DFT results

At the r2SCAN+rVV10 level, CuZn6AlSe8 (F-43m) shows a weighted surface energy γ̄ (Wulff shape) of 0.51 J/m², a percentage of total facet area from the dominant form in the equilibrium morphology of 99 %, a flatness of the equilibrium crystal shape of 1, an elongation of the Wulff shape of 1, a sphericity of the Wulff shape of 0.91 and a formation energy at a particle size of 5 nm of -0.689 eV per atom.

At the DFT (PBEsol) level, Zr5Ag2H8 (I4/mmm) shows a magnetic moment of 0.00 μ_B/atom.

At the r2SCAN+rVV10 level, rhombohedral YNaTe2 (R-3m) shows a magnetic moment of 0.00 μ_B/atom.

According to DFT (PBEsol), the (010) surface of Ba8Ga3 (P-1) (remark: perhaps lowered by a distortion) has an E_surf of 0.41 J/m².

At the r2SCAN+U level, orthorhombic Sr2CuO3 (distrontium copper trioxide) (Immm) shows a magnetic moment of 0.00 μ_B/atom.

At the r2SCAN meta-GGA level, the (001) face of ThCr2Si2-type Ru2BaAs2 (I4/mmm) (slab: large) shows a DFT-r2SCAN adsorption energy of atomic carbon of 2.81 eV, a DFT-r2SCAN adsorption energy of atomic oxygen of -0.46 eV and a carbon adsorption energy minus oxygen adsorption energy with the r2SCAN meta-GGA functional of 3.27 eV.

At the r2SCAN meta-GGA level, the (0001) face of hexagonal Ti2Sc3Ge3 (P63/mcm) shows an electron work function of 3.24 eV.

At the r2SCAN meta-GGA level, tetragonal TaCo2Ge (I4/mmm) shows a ρ of 11.94 g/cm³, a formation energy ΔEcp relative to the most competing phases of 182 meV atom⁻¹, a cohesion energy of 5.47 eV per atom and a density of states at the Fermi level of 0.46 per eV per atom.

At the r2SCAN+U level, Cu2NiTcO4 (P-1) shows a formation energy from the elements of -1.18 eV per atom.

At the r2SCAN meta-GGA level, the (01-18) face of rhombohedral Ti4C3N (R-3m) shows an electron work function of 3.88 eV.

According to r2SCAN meta-GGA, hafnon (hafnium orthosilicate) has a V/N of 10.8 Å^3/atom. When it is measured, the volume is 10.73 Å³/atom (diffraction).

At the r2SCAN meta-GGA level, monoclinic IrCa3Cs (P21/c) shows a formation energy from the elements of -0.16 eV per atom.

At the r2SCAN meta-GGA level, orthorhombic Ac2S3 (actinium(III) sulfide) (Pnma) shows a magnetic moment of 0.00 μ_B/atom.

At the r2SCAN meta-GGA level, monoclinic Hf5ScN3 (C2/m) shows a G of 95 GPa and a Young's modulus of 244 GPa.

According to r2SCAN meta-GGA, triclinic Al22Zn7O40 (P1) has a bulk modulus B0 of 209 GPa.

According to r2SCAN+rVV10, tetragonal Ba4Sb2S (I-42d) has a ρ of 5.14 g/cm³, a formation energy ΔEcp relative to the most competing phases of 29 meV atom⁻¹ and a cohesion energy of 4.10 eV per atom.

At the r2SCAN meta-GGA level, the (001) face of tetragonal CuBaLi (P4/nmm) shows an electron work function of 2.30 eV.

According to HSE06 hybrid DFT, MgVO2 (I41/amd) has a calculated lowest direct bandgap of 3.75 eV, a ρ of 4.62 g/cm³ and a formation energy ΔEcp relative to the most competing phases of 8 meV atom⁻¹.

At the r2SCAN+rVV10 level, the (001) face of monoclinic Be(HCO3)2 (beryllium hydrogen carbonate) (C2/c) shows an IE (semilocal DFT) of 8.29 eV and a χ (semilocal DFT) of 1.44 eV.

At the r2SCAN meta-GGA level, Mn6In2O9 (P-31m) shows a magnetic moment of 0.00 μ_B/atom.

According to r2SCANh, Ti4Sn14IrSbO40 (P-1) has a calculated band-gap energy of 1.94 eV.

At the r2SCANh level, rhombohedral TiGe23N32 (R-3m) shows a calculated band-gap energy (incl. SOC) of 2.91 eV, a ρ of 6.53 g/cm³ and a formation energy ΔEcp relative to the most competing phases of 127 meV atom⁻¹.

At the HSE06 hybrid DFT level, cubic Cu12Ca3LiO16 (Fm-3) (remark: the magnetic order is undecided) shows a site magnetic moment (max.) of 0.67 μ_B and a saturation magnetic polarisation Js of 0.10 T.

According to r2SCAN meta-GGA, tetragonal AuRuTa2 (P4/mmm) has a magnetic moment of 0.00 μ_B/atom.

According to HSE06 hybrid DFT, hexagonal ZnS (zinc(II) sulfide) (P63/mmc) has a calculated band-gap energy of 2.67 eV. Experiment gives ZnS (cubic, F-43m) a band gap of 3.68 eV (298 K).

At the r2SCAN+U level, orthorhombic HgCrO4 (mercury(II) chromate) (Cmcm) shows a magnetic moment of 0.00 μ_B/atom.

According to r2SCAN+rVV10, triclinic Nb4Sn3PbO12F4 (P1) has a calculated lowest direct bandgap of 2.21 eV.

According to r2SCAN meta-GGA, cubic ThBa3B24 (Im-3m) has a magnetic moment of 0.00 μ_B/atom.

At the r2SCAN meta-GGA level, the (331) surface of Lu2Sn2O7 (Fd-3m) (remark: may be polar) shows an E_surf of 1.52 J/m².

According to r2SCAN meta-GGA, MgTi3C2N2 (P63/mmc) (no spin) has a formation energy from the elements of -1.22 eV per atom.

According to r2SCAN meta-GGA, the (110) face of cubic GaPtMg2 (F-43m) has an electron work function of 3.70 eV.

At the r2SCAN+rVV10 level, tetragonal In4KAs3Se2 (P-4m2) shows a magnetic moment of 0.00 μ_B/atom.